Simulation summary

DFT-r2SCAN predicts that wurtzite ZnTe (P63mc) (-1.5% biaxial strain in the (0001) plane) has an atomic volume of 28 Å³ per atom. In the lab, unstrained ZnTe (P63mc) shows a volume of 27.59 Å³/atom (diffraction). HSE06@PBE gives In3P2As (P3m1) ((0001) plane strained biaxially by +1.5%, remaining dimensions unchanged) a calculated E_g of 0.9 eV. DFT-PBE gives ordered Sc0.5Ga0.5N (C2/m) (cell parameters taken from ScInN2) (remark: doubtful) a directionally averaged hole effective mass (harmonic mean) of 0.262 m_0. PET-OMat-S (machine-learned potential) predicts that Ti3Ta3Al2C4 (P-3m1) has an E_form of -0.7 eV per atom. PBE0 gives GaB2N2P (P3m1) a calculated E_g of 2.4 eV. MS2 gives fluorite-type PtSn2 (Fm-3m) a density of electronic states g(E) within roughly 0.2 eV on either side of the Fermi level of 0.329 states/eV per atom. PET-MAD-S 1.6+D3(BJ) (machine-learned potential) predicts that Sc4GaN5 (I4/mmm) has a second-order elastic constant C44 of 168.0 GPa, a Poisson's ratio ν_H in the Hill approximation of 0.192, a polycrystalline longitudinal elastic wave velocity v_l of 9.314 km s⁻¹, a v_t (polycrystal) of 5.753 km s⁻¹ and a θ_D from the mean sound velocity of 854.0 K. HSE06@PBE gives InAl2As2Sb (Imm2) a calculated E_g of 1.3 eV. HSEsol gives In2GaPAs2 (P3m1) (+2% uniaxial strain along [0001]) a calculated E_g of 0.5 eV. DFT-PBE gives Ti3SeS2 (P-6m2) ([0001] axis strained uniaxially by -0.5%) an atomic volume of 16 Å³ per atom. MACE-MPA-0 (machine-learned potential) gives CdBe4S4Te (R3m) a bulk modulus of 67 GPa. DFT-PBE predicts that Ba2SbTaO6 (P4/mmm) has an atomic volume of 16 Å³ per atom. DFT-PBEsol gives CdSnO3 (cadmium tin oxide) (R32) ((0001) biaxial strain, ε = +3%) a unit-cell parameter a of 5.734 Å, a c of 14.00 Å, a calculated density of 6.978 g/cc, an avg. NN distance r_NN of 2.134 Å, a minimum first-shell distance around Cd of 2.230 Å and a longest Cd–X distance (X = first-shell neighbor) of 2.515 Å. In experiments on unstrained CdSnO3 (perovskite type, Pnma), the density is 7.615 g/cm³ (X-ray cell volume). DFT-PBE predicts that TiSiO4 (F-43m) ((001) biaxial strain, ε = -1.5%) has a calculated density of 1.865 g/cc, an avg. NN distance r_NN of 1.658 Å, a minimum first-shell distance around Ti of 1.805 Å, a longest Ti–X distance (X = first-shell neighbor) of 1.805 Å and a strain perpendicular to the (001) plane of 2.213 %. DFT (LDA) predicts that NaTiO2 (sodium titanium oxide) (R3m) has a density of electronic states g(E) within roughly 0.2 eV on either side of the Fermi level of 0.481 states/eV per atom and an average Fermi velocity of 3.227 10⁵ m/s. HSE06@PBE predicts that a 2D sheet of SnBiSbSe4 has a calculated E_g^dir of 1.113 eV. AM05 predicts that intermetallic VFeBi (F-43m) has an E_form of 0.2 eV per atom. DFT-PBE predicts that Si3Ge7 (Cm) has an E_form of 0.0 eV per atom. DFT-PBEsol gives Zr6Al2CO (C2/m) an atomic volume of 17 Å³ per atom. DFT-PBEsol gives Mo2CoNiSi2 (molybdenum cobalt nickel silicide) (R-3m) (remark: doubtful) a unit-cell parameter a of 3.667 Å and a c of 22.00 Å. DFT-PBE gives W3Ge2Si4 (Cm) (P = 2 GPa) an atomic volume of 14 Å³ per atom. HSEsol gives 4H-SnSe2 (P63mc) a calculated E_g^dir of 1.095 eV. As measured, SnSe2 (phase not stated) has a smallest direct gap of 1.97 eV (single crystal, 77 K, allowed direct transitions, n-type, optical absorption). DFT-PBEsol gives ZnTiCl6 (zinc titanium chloride) (R-3) an atomic volume of 21 Å³ per atom. DFT (LDA) gives ordered PbS0.25Se0.75 (P-6m2) an electron band mass of 0.24 m_0. DFT-PBEsol predicts that RuSbS (P21/c) (+1.5% uniaxial strain along [010], other dimensions held) has an electron band mass of 0.65 m_0. PET-MAD-S 1.6 (machine-learned potential) predicts that CsW2S6 (cesium tungsten sulfide) (Fd-3m) has a bulk modulus of 76 GPa. SCAN predicts that pyrochlore Y2Mn2O7 ((001) biaxial strain, ε = +1.5%) has a net spin moment of 0.5 μ_B/atom. As measured, unstrained Y2Mn2O7 (Fd-3m) has a saturation moment per atom of 0.4818 μB (powder, 5 K, magnetization versus field). DFT (LDA) gives YVSe4 (yttrium vanadium selenide) (P-6m2) a spin polarisation in the vicinity of the Fermi level of -9.64 % and a largest local magnetic moment (spin contribution) of 0.884 μB. rVV10 predicts that ordered Mo0.5W0.5S2 (P-6m2) has an atomic volume of 19 Å³ per atom. DFT-PBEsol gives intermetallic MnFe2Pt3Ni6 (Pmm2) an E_form of -0.2 eV per atom. r2SCAN+rVV10 predicts that zinc-blende GaSb (F-43m) has an atomic volume of 29 Å³ per atom. DFT (LDA) gives ordered MgSn0.5Si0.5O3 (R3) ([0001] axis strained uniaxially by +3%) (remark: doubtful) a directionally averaged hole effective mass (harmonic mean) of 2.019 m_0.